Task: estimate the DFT-HSE06 result for Pb5S2Se3 in I4/mmm (biaxially strained by -1.5% in the (001) plane).
Answer: lattice constant a 4.247 Å, lattice constant c 30.54 Å, density 8.062 g/cm³, mean distance to the nearest neighbour 2.985 Å, shortest distance from Pb to its first shell of neighbours 2.959 Å and longest distance from Pb to its first shell of neighbours 3.123 Å

Task: estimate the DFT-r2SCAN result for Cd2ZnSSe2 in Imm2.
Answer: lattice constant a 4.119 Å, lattice constant b 12.55 Å, lattice constant c 5.902 Å, density 5.226 g/cm³ and mean distance to the nearest neighbour 2.464 Å

Q: What does DFT-r2SCAN give for Pd2SrGeP in I4mm?
A: The lattice constant a is 4.325 Å, the lattice constant c is 9.995 Å, the density is 7.177 g/cm³ and the mean distance to the nearest neighbour is 2.621 Å.

Q: What does DFT-r2SCAN give for TiB3N4 in Pm?
A: The lattice constant a is 4.397 Å, the lattice constant b is 2.585 Å, the lattice constant c is 5.464 Å, the density is 3.646 g/cm³, the mean distance to the nearest neighbour is 1.544 Å and the β of the conventional cell is 91.07 °.

Task: estimate the rVV10 result for Pt2Sn2S3Se5 in Pm.
Answer: lattice constant a 5.679 Å, lattice constant b 3.803 Å, lattice constant c 13.10 Å, density 6.569 g/cm³, mean distance to the nearest neighbour 2.551 Å and β of the conventional cell 91.10 °

Q: What does DFT-r2SCAN give for AlGaZnS4 in I-4?
A: The lattice constant a is 5.310 Å, the lattice constant c is 10.39 Å, the density is 3.292 g/cm³ and the mean distance to the nearest neighbour is 2.278 Å.

Q: What does DFT-HSE06 give for monoclinic Y2O3 in C2/m?
A: The lattice constant a is 13.94 Å, the lattice constant b is 3.480 Å, the lattice constant c is 8.593 Å, the density is 5.487 g/cm³, the mean distance to the nearest neighbour is 2.228 Å and the β of the conventional cell is 100.3 °.
Measurements on it find a = 13.892, b = 3.494, c = 8.614 Å (synchrotron powder XRD, on the paper's own axes) and a density of 5.41 g/cm³ (monoclinic, theoretical (X-ray) density).

Task: estimate the r2SCAN+D3(BJ) result for Pt2SnSe6 in P-3m1 (at a pressure of 8 GPa).
Answer: lattice constant a 3.722 Å, lattice constant c 14.81 Å, density 9.185 g/cm³, mean distance to the nearest neighbour 2.547 Å and mean distance from the Sn site to its 6 nearest neighbours 2.662 Å

Task: estimate the DFT-r2SCAN result for GaAl2CuLa in I4mm (biaxially strained by +3% in the (001) plane).
Answer: lattice constant a 4.368 Å, lattice constant c 10.44 Å, density 5.439 g/cm³, mean distance to the nearest neighbour 2.607 Å, shortest distance from Al to its first shell of neighbours 2.473 Å and longest distance from Al to its first shell of neighbours 3.088 Å

Task: estimate the DFT-PBEsol result for Ni5Pt in P-6m2 (biaxially strained by +0.75% in the (0001) plane).
Answer: lattice constant a 2.584 Å, lattice constant c 12.02 Å, density 11.67 g/cm³, mean distance to the nearest neighbour 2.456 Å, shortest distance from Pt to its first shell of neighbours 2.584 Å and longest distance from Pt to its first shell of neighbours 2.636 Å

Task: estimate the DFT-r2SCAN result for BaZnO2 in Cmcm (-1% biaxial strain in the (010) plane).
Answer: lattice constant a 3.443 Å, lattice constant b 12.07 Å, lattice constant c 5.887 Å, density 6.370 g/cm³, mean distance to the nearest neighbour 2.165 Å and shortest distance from Zn to its first shell of neighbours 1.960 Å

Q: What does DFT-r2SCAN give for Zn2SeTe in P-4m2 (+1% axial strain in the [001] direction)?
A: The lattice constant a is 4.157 Å, the lattice constant c is 5.933 Å, the density is 5.464 g/cm³, the mean distance to the nearest neighbour is 2.524 Å, the shortest distance from Te to its first shell of neighbours is 2.616 Å and the longest distance from Te to its first shell of neighbours is 2.616 Å.

Q: What does rVV10 give for PtSn3S4Se2Te2 in P1?
A: The lattice constant a is 6.706 Å, the lattice constant b is 6.984 Å, the lattice constant c is 7.750 Å, the density is 5.916 g/cm³ and the mean distance to the nearest neighbour is 2.609 Å.

Q: What does DFT-r2SCAN give for Cu8Ru in I4/mmm (at a pressure of 3 GPa)?
A: The lattice constant a is 7.611 Å, the lattice constant c is 3.595 Å, the density is 9.719 g/cm³, the mean distance to the nearest neighbour is 2.505 Å, the shortest distance from Ru to its first shell of neighbours is 2.555 Å and the longest distance from Ru to its first shell of neighbours is 2.561 Å.

Task: estimate the DFT-r2SCAN result for AlTiIrNb in F-43m (remark: not the ground state).
Answer: lattice constant a 6.319 Å, density 9.477 g/cm³ and mean distance to the nearest neighbour 2.736 Å

Task: estimate the DFT-r2SCAN result for Ca3S2Te in P-3m1 (-1.5% biaxial strain in the (0001) plane).
Answer: lattice constant a 4.121 Å, lattice constant c 10.44 Å, density 3.374 g/cm³, mean distance to the nearest neighbour 2.913 Å, shortest distance from Te to its first shell of neighbours 3.095 Å and longest distance from Te to its first shell of neighbours 3.095 Å